Q: What does WC give for defect chalcopyrite MnGa2Se4?
A: The maximum atom-resolved spin moment is 4.055 Bohr magnetons.
In experiments on it, the ordered moment is 4.8 μB (for Mn, neutron powder diffraction at 4.2 and 3 K).

Q: What does rVV10 give for RuBr3 [C2/m, monoclinic]?
A: The maximum atom-resolved spin moment is 0.749 Bohr magnetons.
As measured, RuBr3 (BiI3-type honeycomb, R-3) has an ordered moment of 0.74 μB (for Ru, 3 K, neutron powder diffraction).

Task: estimate the r2SCAN result for ZnCrF6 [R-3, rhombohedral] (+2.4% strain applied along the [0001] axis).
Answer: maximum atom-resolved spin moment 1.735 Bohr magnetons, strain-induced change in total energy 1.546 meV per atom and uniaxial tensile stress (negative in compression) 1.777 GPa

Q: What does r2SCAN give for Tl2MnCl5Br [I4mm, tetragonal] (same cell size and shape as Cs2MnCl5Br)?
A: The maximum atom-resolved spin moment is 3.039 Bohr magnetons.

Q: What does LDA give for SrNi2F6 [P-31m, trigonal]?
A: The maximum atom-resolved spin moment is 1.641 Bohr magnetons.

Task: estimate the r2SCAN result for Mn2CoAl [F-43m, cubic] (+1% strain applied along the [001] axis).
Answer: maximum atom-resolved spin moment 3.664 Bohr magnetons, strain-induced change in total energy 0.143 meV per atom and uniaxial tensile stress (negative in compression) 0.353 GPa

Task: estimate the LDA+U result for VInSbF6 [P3, trigonal] ((0001)-plane biaxial strain: +1%).
Answer: maximum atom-resolved spin moment 2.616 Bohr magnetons

Q: What does LDA give for CaMnF6 [R-3] (-1.5% uniaxial strain along [0001])?
A: The maximum atom-resolved spin moment is 2.786 Bohr magnetons.

Task: estimate the LDA result for Cs2MoOF5 [I4mm, tetragonal] ((001)-plane biaxial strain: -1.2%).
Answer: maximum atom-resolved spin moment 0.815 Bohr magnetons, strain-induced change in total energy 0.583 meV per atom and average in-plane stress (tensile positive) -0.434 GPa

Q: What does LAK give for Cu2NiSiO4 [P2/m, monoclinic] (+1.6% strain applied along the [001] axis)?
A: The maximum atom-resolved spin moment is 1.648 Bohr magnetons.

Task: estimate the HISS result for V2HfWS8 [Pmm2, orthorhombic] (same cell size and shape as V2TiWS8).
Answer: maximum atom-resolved spin moment 1.224 Bohr magnetons

Task: estimate the optB88-vdW+SOC result for cubic MnZrF6.
Answer: maximum atom-resolved spin moment 4.571 Bohr magnetons and maximum absolute local orbital moment 0.002 Bohr magnetons

Q: What does r2SCANh give for FrOsF6 [R-3m] (-2% biaxial strain in the (10-10) plane)?
A: The maximum atom-resolved spin moment is 1.706 Bohr magnetons, the strain-induced change in total energy is 1.585 meV per atom and the average in-plane stress (tensile positive) is -0.674 GPa.

Task: estimate the HSE06 result for KRuF6 [P312].
Answer: maximum atom-resolved spin moment 1.900 Bohr magnetons

Q: What does HSE06 give for SrVF6 [R-3m, rhombohedral] ((11-20)-plane biaxial strain: +2%)?
A: The maximum atom-resolved spin moment is 0.827 Bohr magnetons, the strain-induced change in total energy is -1.343 meV per atom and the average in-plane stress (tensile positive) is 0.220 GPa.

Task: estimate the PBEsol+SOC result for monoclinic double perovskite Sr2CrSbO6 [C2/m, monoclinic].
Answer: maximum atom-resolved spin moment 2.710 Bohr magnetons and maximum absolute local orbital moment 0.049 Bohr magnetons
Experiment gives Sr2CrSbO6 (P-1) an ordered moment of 2.368 μB (for Cr, 2 K, neutron powder diffraction).